r2SCAN meta-GGA gives VTaGeC in P6̄m2 a formation energy of -0.5 eV per atom.
r2SCAN meta-GGA predicts that CaAlO₄B in P6̄ has a density of 3.20 g/cm³, an energy above competing phases of 65 meV/atom and a cohesive energy of 6.41 eV/atom.
DFT (PBE) predicts that AlZrIr₂ in P6₃/mmc has a volume of 17 Å³ per atom.
PBEsol+U+V predicts that TiOF in Pmn2₁ (element: Ti) has a mean U by linear response of 5.58 eV, a mean V to the ligands by linear response of 1.20 eV and a d share of the valence-band top by PBEsol+U+V of 74 %.
DFT (PBE) predicts that CrBSe₃ in P6₃/m has a formation energy of -0.2 eV per atom.
PBEsol+DMFT at 600 K, paramagnetic predicts that FeFrF₃ in C2/c (double counting: following, kelvin: 600) has a paramagnet's gap by DMFT of 4.3 eV, a paramagnet's largest lasting local moment along one axis by DMFT of 3.9 μB and a largest instantaneous local moment along one axis by DMFT of 3.93 μB.
r²SCAN+rVV10 gives CdBaO₂ in Pnma a density of 7.02 g/cm³, an energy above competing phases of -21 meV/atom and a cohesive energy of 4.43 eV/atom.
r²SCAN+rVV10 predicts that Mo₂Sc₃K₅S₁₀ in C2/m has a formation energy of -1.6 eV per atom.
r2SCAN meta-GGA gives Fe₃Ge in Pm3̄m a density of 8.11 g/cm³, an energy above competing phases of -27 meV/atom, a cohesive energy of 4.54 eV/atom and a states at Fermi level of 0.35 per eV per atom.
r2SCAN meta-GGA predicts that K₂Cs₂OF₂ in Cmmm has a volume of 26 Å³ per atom.
r2SCAN meta-GGA gives MoVN₂ in P6₃/mmc a density of 7.88 g/cm³, a cohesive energy of 5.90 eV/atom and a states at Fermi level of 0.27 per eV per atom.
r2SCAN meta-GGA gives SrP2N4 in P6322 a density of 3.93 g/cm³ and a cohesive energy of 4.96 eV/atom.
r²SCAN+U predicts that FeY₂SbO₇ in Imma has a largest atomic moment of 4.02 μB, a magnetisation of 0.00 T and a lead of parallel spins over the best other order of -59 meV per magnetic atom.
r²SCAN+rVV10 predicts that ZnMgB₂O₅ in P1̄ has a bulk modulus of 135 GPa.
r²SCAN+U gives MnMg₄O₅ in P6̄m2 a volume of 10 Å³ per atom.
PBEsol's bands and phonons, by Fröhlich's formula predicts that Sr₃PCl₃ in Pm3̄m has a Fröhlich coupling α of the more strongly coupled carrier of 2.1.
r2SCAN meta-GGA predicts that Mg₄O₁₃S₃ in P4̄3m has a formation energy of -2.1 eV per atom.
HSE06 hybrid DFT predicts that ZnK₂Te₂ in P4̄m2 has a calculated least direct gap of 1.48 eV. Experiment gives ZnK2Te2 (Ibam) a band gap of 3.0 eV (powder, optical).
r²SCAN+rVV10 predicts that SnNaS₂ in R3̄m has a net magnetic moment of 0.0 μB per atom.
r²SCAN+D3 gives (CH4N2)(C2N2S4) in P1 a volume of 15 Å³ per atom.
r²SCAN+rVV10 gives Pd5Cl14 in C2 a density of 3.88 g/cm³, an energy above competing phases of 31 meV/atom and a cohesive energy of 2.77 eV/atom.
r²SCAN+rVV10 gives MnNaO₂ in Cmcm a calculated band gap of 2.2 eV.
r²SCAN+U predicts that Rb2CrCl4 in I4/mmm (remark: the magnetic order is undecided) has a largest atomic moment of 3.52 μB, a magnetisation of 0.23 T, a size of the spin polarisation at Fermi level of 100 % and a lead of parallel spins over the best other order of 0.0 meV per magnetic atom. As measured, it has an ordered moment of 3.8 μB (K2NiF4 type, for Cr, 4.3 K, neutron scattering). As measured, Rb2CrCl4 (phase not stated) has a saturation magnetisation of 0.227 T.
r²SCAN+U+rVV10 gives LiMnPO₄·3H₂O in P31c a calculated least direct gap of 4.26 eV.